First-principles data

| Formula | Symmetry | System | Functional | Result | experiment |
|---|---|---|---|---|---|
| B4 magnesium oxide | - | - | rVV10 | volume 12.1 Å³/atom | MgO (Fm-3m): volume = 9.34 Å³/atom (296 K, diffraction) |
| NbMoS2Se2 | Pm, #6 | - | PBE+D3(BJ) | mean distance from the Nb site to its 6 nearest neighbours 2.518 Å | - |
| Rb2CaH4 | I4/mmm | -2% biaxial strain in the (110) plane | PET-MAD-S 1.6 (machine-learned potential) | lowest optical phonon at the zone centre (negative if imaginary) 60.59 cm⁻¹ | - |
| KSrIn3P4 | P-43m, #215 | - | HSE06@PBE | computed band gap 0.92 eV | - |